First-principles data

formula	symmetry	system	functional	remark	result	experiment
tetragonal BaFe2As2	-	-	SCAN	doubtful: a missing or small moment may come from starting with too little spin, or none	average volume per atom 19.2 Å^3/atom	volume 20.43 Å³/atom (293 K, diffraction)
rhombohedral ZrSiC2	R3m, rhombohedral	+2.25% uniaxial strain along [0001]	DFT (PBE)	-	electron band mass 0.49 m₀	-
TiNiSi	F-43m	-	PET-OMat-S (machine-learned potential)	without LO-TO splitting	highest phonon wavenumber at q = 0 (without LO–TO splitting) 334 1/cm	-
hexagonal NiS	P63/mmc, hexagonal	on the lattice of NiSe	DFT (PBEsol)	-	computed bandgap 0.00 eV	unstrained NiS (hexagonal NiAs-type, low-temperature phase, P63/mmc): band gap 0.15 eV (single crystal, optical reflectivity)